DFT results

orthorhombic MgOsO4 (Cmmm)
functional: r2SCAN
enthalpy of formation: -1.7 eV/atom

tetragonal Ca(ClO4)2 (calcium perchlorate) (I-4m2)
functional: r2SCAN+rVV10
cell volume per atom: 13 Å³ per atom
experiment: Ca(ClO4)2 (Pbca): volume = 13.46 Å³/atom (295 K, diffraction)

HfPt2B (P6222)
functional: r2SCAN
enthalpy of formation: -0.8 eV/atom

monoclinic Pb(OH)2 (lead hydroxide) (Cc)
functional: r2SCAN+rVV10
enthalpy of formation: -1.1 eV/atom
experiment: Pb(OH)2 (phase not stated): formation enthalpy = -515.9 kJ/mol, or -1.069 eV/atom (298 K, precipitated)

rhombohedral Be2P3O6F7 (R32)
functional: DD-r2SCANH
computed energy band gap: 12.4 eV

tetragonal Li4Mn2N2S (I4/mmm)
functional: r2SCAN+rVV10
maximum local magnetic moment: 3.50 μB
magnetic polarization J: 0.00 T
E(lowest non-FM order) − E(FM): -984 meV per magnetic atom

half-Heusler lithium zinc antimonide
functional: r2SCAN
modulus of rigidity: 31.6 GPa
modulus of elasticity in tension: 78 GPa

cubic Ta2VRe (Fm-3m)
functional: r2SCAN
bulk modulus B_0: 215 GPa